DFT results

According to PBEsol, C7Si2Ti2W3 [R3m] (at 6 gigapascals) has a volume of 11.8 Å³ per atom.
At the PET-OMat-S (machine-learned potential) level, Cu3O5Sr2 [Cmmm] shows a volume of 13.6 Å³ per atom.
At the PBEsol level, AuLaTe2 [R-3m] shows a volume of 29.2 Å³ per atom.
As measured, CCdFKO3 (P-6m2) at ambient pressure has a volume of 14.44 Å³/atom (293 K, diffraction). According to PBEsol, CCdFKO3 [P-6m2] (at 3 gigapascals) has a volume of 13.4 Å³ per atom.
According to PET-OMat-S (machine-learned potential), Mn3CoGa4 [P4/mmm] (+1% biaxial strain in the (110) plane) has a volume of 13.3 Å³ per atom.
According to HSE06, NaTiPO5 [C2/c] has a volume of 11.2 Å³ per atom.
In the lab, unstrained PtV (P4/mmm) shows a volume of 14.08 Å³/atom (diffraction). At the LDA level, B19 PtV [Pmma] (uniaxially strained by +3.6% along [100]) shows a volume of 13.8 Å³ per atom.
According to PBEsol, Fe4IrTi [F-43m] (uniaxially strained by -1.2% along [001]) has a volume of 11.8 Å³ per atom.
According to MACE-MPA-0 (machine-learned potential), Na4Li4HfZrO8 [P-1] has a volume of 12.5 Å³ per atom.
According to rev-vdW-DF2, CdI3Li [C2/m] (uniaxially strained by +0.8% along [100]) has a volume of 37.4 Å³ per atom.
According to HSE06, Cs2NiRhS4 [P2/c] (uniaxially strained by -1% along [010]) has a volume of 22.1 Å³ per atom.
According to rVV10, In2Pb2Po2S3 [P-3m1] (ε_biax = +1.6% in the (0001) plane) has a volume of 29.7 Å³ per atom.
Measurements on WO2 (P21/c) find a volume of 11.09 Å³/atom (diffraction). According to r2SCAN+D3(BJ), WO2 (tungsten(IV) oxide) [R3m] has a volume of 11.4 Å³ per atom.
According to HSE06, fluorite-type neptunium dihydride (ε_biax = +1.6% in the (001) plane) (remark: not the ground state) has a volume of 11.8 Å³ per atom.
At the HSE06 level, Rb2KNb3O9 [P3m1] shows a volume of 13.4 Å³ per atom.
According to r²SCAN, CaSn4Sr [P2/m] has a volume of 31.8 Å³ per atom.